Cr5Ga2C3 in R-3m, rhombohedral
functional: MACE-MPA-0 (machine-learned potential)
remark: without LO-TO splitting
highest phonon wavenumber at q = 0 (without LO–TO splitting): 611 cm^-1

PuTl3 in Pm-3m, cubic, (111) biaxial strain, ε_∥ = +4.5%, ε_⊥ = 0
functional: CHGNet 0.3.0 (machine-learned potential)
strain energy per atom: 32.23 meV atom⁻¹
⟨σ_∥⟩ (tension positive): 3.092 GPa

CaPt2ZnGe in P4/nmm, tetragonal
functional: PET-OMat-S (machine-learned potential)
lowest zone-center optical phonon frequency (negative if imaginary): 45.13 cm^-1

MoCo7 in P-6m2
functional: HSE06
density of states within about 0.2 eV of the Fermi energy: 0.451 states/eV per atom
spin polarisation of the electronic states near the Fermi level: -19.22 %
maximum spin magnetic moment on a single atom: 2.070 μB

ordered SrHf0.5Zr0.5Sb2 in P2/m, monoclinic
functional: PET-MAD-S 1.6 (machine-learned potential)
formation energy per atom: -0.97 eV/atom

Nb2NiAl3 in P63/mmc, hexagonal, +2.4% biaxial strain parallel to (10-10)
functional: HSE06
density of states within about 0.4 eV of the Fermi energy: 0.313 states/eV per atom

modified spinel zinc silicate, -3.6% biaxial strain parallel to (100)
functional: rigid-ion Morse (force field)
V/N: 9.1 Å³/atom
experimental value: unstrained Zn2SiO4 (Imma): volume = 9.90 Å³/atom (diffraction)

Hf2TiVO8 in Pmm2, orthorhombic, -0.8% uniaxial strain parallel to [010]
functional: r²SCAN
V/N: 12.5 Å³/atom

Sc6AsN5 in P31m, +1% biaxial strain in the (0001) plane, other dimensions held
functional: PBEsol
strain energy per atom: 2.591 meV atom⁻¹
⟨σ_∥⟩ (tension positive): 2.931 GPa

ZnRhTe in F-43m, cubic
functional: r²SCAN
density of states within about 0.2 eV of the Fermi energy: 0.452 states/eV per atom
Fermi-surface average of v_F: 6.563 10⁵ m/s

C18H4Cl4N4S4 in P-1, triclinic, pressure: 2 GPa
functional: HSEsol
theoretical E_g^dir: 1.882 eV
hole effective mass (harmonic mean over directions): 0.963 mₑ

CuS (copper(II) sulfide) in C2/m, monoclinic
functional: r²SCAN
V/N: 15.6 Å³/atom
experimental value: CuS (P63/mmc): volume = 16.82 Å³/atom (55 K, diffraction)

CoCu6 in R-3, rhombohedral
functional: EAM (force field)
V/N: 11.7 Å³/atom

BSeS in P-1, triclinic
functional: LDA
K_0: 19 GPa

TlFeCl6 in R-3, rhombohedral
functional: PBEsol+SOC
total magnetic moment per atom: 0.62 μB per atom

Ti3NbN in Pm-3m, cubic
functional: PET-OMat-S (machine-learned potential)
lowest zone-center optical phonon frequency (negative if imaginary): 205.2 cm^-1

PtCuAl in Imma, at 2.5 GPa
functional: r²SCAN
V/N: 13.2 Å³/atom

ZrPt2Ni in I4/mmm, tetragonal
functional: r²SCAN
Θ_D (elastic): 333.7 K

MgScZn in P4/nmm, tetragonal
functional: PET-OMat-S (machine-learned potential)
K_0: 52 GPa

Sc3O4Br in P4/mmm
functional: r²SCAN
V/N: 14.5 Å³/atom

V2Co in I4/mcm
functional: HSE06
theoretical energy gap: 0.00 eV

Nb2CoRu3 in Cmmm
functional: PET-OMat-S (machine-learned potential)
formation energy per atom: -0.15 eV/atom

ordered Mg0.5Hg0.5Te in Pmn21, orthorhombic
functional: r²SCAN
hole effective mass (harmonic mean over directions): 0.431 mₑ

Tl2O (thallium(I) oxide), two-dimensional crystal
functional: WC
remark: without LO-TO splitting
highest phonon wavenumber at q = 0 (without LO–TO splitting): 395 cm^-1